DFT results

At the r²SCAN level, rhombohedral Pr₃SbSe₃ [R3c] shows a shear modulus of 35 GPa and an E of 89 GPa.

According to HSE06, trigonal K₂PdC₂ [P3̄m1] has a theoretical smallest direct gap of 2.29 eV and a theoretical band gap including spin-orbit coupling of 2.19 eV. In experiments on it, the smallest direct gap is 2.55 eV (powder, diffuse reflectance) and the optical gap is 2.55 eV (at the absorption edge's inflection point, at an unstated temperature, by diffuse reflectance, on a powder).

At the r²SCAN level, the (510) surface of Co3Sn4 [C2/m] shows a workfunction of 4.41 eV.

At the r²SCAN level, a (110)-oriented cubic IrGe₂ surface [Fm3̄m] shows a surface energy σ of 1.03 J m-2.

According to r2SCAN+rVV10, monoclinic La₄Pd₂ThTe₈ [Pm] has a compression modulus of 53 GPa.

According to r²SCAN, a (111)-oriented monoclinic Pr₃Tm₂Ru₂ surface [C2/c] has a surface energy σ of 0.91 J m-2.

According to r²SCAN, the (0001) surface of Sc2MgHfGa2B7 [R-3m] has a surface energy σ of 0.77 J m-2.

According to r²SCAN, La2Bi4O9 [P1] has a mean atomic volume of 18.4 Å³ per atom.

At the r²SCAN level, a neutral Zr vacancy in Zr13Pd11Cu2Pb13 [R3] (Zr-rich) shows a ΔEf of 1.05 eV.

According to r²SCAN, hexagonal Al₈CO₄N₄ [P6₃mc] has a magnetic moment of 0.00 μ_B/atom.

According to r²SCAN, rhombohedral Mn₉Pd₁₀Ge₈ [R3m] has a shear modulus of 43 GPa and an E of 115 GPa.

According to r2SCAN+rVV10, orthorhombic Rh₈CdZn₇Sb₈ [Immm] has a formation energy of -0.38 eV/atom.

According to PBEsol, WMn2Be [Fm-3m] has a max. atomic moment of 1.06 Bohr magnetons, a spontaneous magnetization of 0.49 T, an absolute spin polarisation at the Fermi level of 80 % and an energy by which FM order is favored over the best competing order of 45 meV per magnetic atom.

According to r²SCAN, monoclinic boron trioxide (B₂O₃) [C2/c] has a shear modulus of 41 GPa and an E of 97 GPa. When B2O3 (amorphous) is measured, the Young's modulus is 17.5 GPa. When B2O3 (amorphous, glass) is measured, the shear modulus is 6.55 GPa (298 K).

At the r²SCAN level, the (011̄2) surface plane of rhombohedral yttrium carbodiimide (Y₂(CN₂)₃) [R3̄c] shows a valence band maximum below the vacuum level of 6.18 eV.

At the r²SCAN level, rhombohedral Ti₃Pt₂N₂ [R3̄m] (remark: the magnetic order is undecided) shows a magnetic moment of 0.00 μ_B/atom.

At the r²SCAN level, tetragonal Y₄ScSi₃ [I4/mcm] shows a mean atomic volume of 23.5 Å³ per atom.

According to r²SCAN, a (100)-oriented tetragonal UZr₃C₄ surface [I4/mmm] (remark: on (100), with the saddle 0.10 eV below the gas) has a ΔE‡_diss from NH₃(g) (r²SCAN) of 0.00 eV.

According to r2SCAN+D4, orthorhombic germanium monosulfide [Pnma] has a crystal density of 3.99 g/cm³ and a decomposition energy (negative if stable) of 32 meV per atom. Measurements on it find a density of 4.2 g/cm³ (orthorhombic, B16 type).

According to RPBE, the (111) surface of RhPt3Sb4 [P2/m] (slab: large) has a DFT (RPBE) adsorption energy for H* of 0.33 eV, a DFT (RPBE) adsorption energy for S* of -0.10 eV and a ΔE_H* − ΔE_S* (RPBE) of 0.43 eV.

At the r²SCAN level, a (010)-oriented monoclinic Nb₄Fe₅Ni₂Si surface [C2/m] shows a surface energy σ of 2.53 J m-2.

At the HSE06 level, orthorhombic cesium oxalate (Cs₂C₂O₄) [Pbam] shows a theoretical band-gap energy of 4.89 eV.

According to HSE06 with spin-orbit coupling, NaBiMo2O8 [I-4] has a theoretical band-gap energy of 3.20 eV.

According to HSE06, orthorhombic LuAP has a theoretical band-gap energy of 7.72 eV.

According to r2SCAN+U, CrTi23O48 [P1] has a theoretical band-gap energy of 1.07 eV.

According to r²SCAN, trigonal AlSiO₃ [P3̄1m] has a mean atomic volume of 10.7 Å³ per atom.

At the r²SCAN level, trigonal Pd₇Al₁₃ [P3m1] shows a mean atomic volume of 16.1 Å³ per atom.

At the r²SCAN level, triclinic Zn₃Si₅N₈ [P1] shows a max. atomic moment of 0.29 Bohr magnetons and a spontaneous magnetization of 0.00 T.

At the PBEsol level, hexagonal CuBe₃AlO₅ [P6₃mc] shows a shear modulus of 117 GPa and an E of 295 GPa.

According to r²SCAN, cubic BaScO₃ [Pm3̄m] has a mean atomic volume of 14.6 Å³ per atom.

At the r2SCAN+rVV10 level, orthorhombic SrAu [Cmcm] shows a compression modulus of 46 GPa.

At the r2SCAN+rVV10 level, a (010)-oriented orthorhombic Co₂GeSe surface [Pmn2₁] shows a surface energy σ of 1.16 J m-2.